We ran RPBE on Zr5Ge3 (P63/mcm, no. 193) and found that its unit-cell edge length a is 8.146 Å and its lattice parameter c is 5.670 Å. As measured, it has a = 8.049, c = 5.613 Å (hexagonal Mn5Si3-type, powder, XRD Rietveld refinement).
We ran revPBE on NiO (nickel(II) oxide) (Fm-3m, no. 225) and found that its theoretical bandgap is 1.00 eV. In experiments on it, the band gap is 3.7 eV (rock salt).
We ran B3LYP on HoFeO3 (holmium orthoferrite) (Pnma, no. 62) and found that its formation energy per atom is -2.86 eV per atom. As measured, it has a formation enthalpy of -1389 kJ/mol (compiled experimental thermochemistry).
When pyrite iron(II) disulfide is calculated with AM05, the Fe spin moment is 0.00 μB.
We ran BEEF-vdW on alabandite (manganese(II) sulfide) and found that its unit-cell edge length a is 5.213 Å. In the lab, it shows a = 5.224 Å (NaCl type).
When Zr3Al (Pm-3m, no. 221) is calculated with r2SCAN+rVV10, the Zr spin moment is 0.00 μB.
When hexagonal terbium indate (P63cm, no. 185) (r²SCAN-relaxed geometry) is calculated with DD-r2SCANH (remark: 4f levels left out), the theoretical bandgap is 4.48 eV.
We ran LAK on LuIr2 (Fd-3m) and found that its atomic volume is 17.8 Å³/atom. When it is measured, the volume is 17.30 Å³/atom (diffraction).
We ran vdW-DF2 on trigonal lithium hexafluorozirconate and found that its unit-cell edge length a is 5.048 Å and its lattice parameter c is 4.726 Å. As measured, Li2ZrF6 (P-31m) has a = 4.973, c = 4.658 Å (diffraction).
When Cu2MnAl Heusler alloy (Fm-3m) is calculated with r2SCAN+rVV10, the magnetic moment is 0.94 μB/atom. Experimentally, it has a saturation moment per atom of 1 μB (Heusler).
We ran r2SCAN meta-GGA on kagome metal CsTi3Bi5 and found that its unit-cell edge length a is 5.802 Å and its lattice parameter c is 9.753 Å.
We ran PBE+D3 on Na2Te (Fm-3m) and found that its theoretical bandgap is 2.21 eV.